According to DFT-LDA, HfZrRu2N4 in P3m1 has a density of states within about 0.2 eV of the Fermi energy of 0.395 states/eV per atom.
At the SOGGA11 level, hexagonal MoSi2 (+1.5% strain applied along the [0001] axis) shows a volume of 13.7 Å³/atom. Experiment gives unstrained MoSi2 (I4/mmm) a volume of 13.42 Å³/atom (diffraction).
According to PET-OMAD-S (machine-learned potential), TaPd2Al in P6_3/mmc has a formation energy of -0.51 eV per atom.
According to HSE06 hybrid DFT, Be3N2 in P6_3/mmc (+3% isotropic strain within the (0001) plane) has a perpendicular strain ε_⊥ along the (0001) normal of -1.033 %.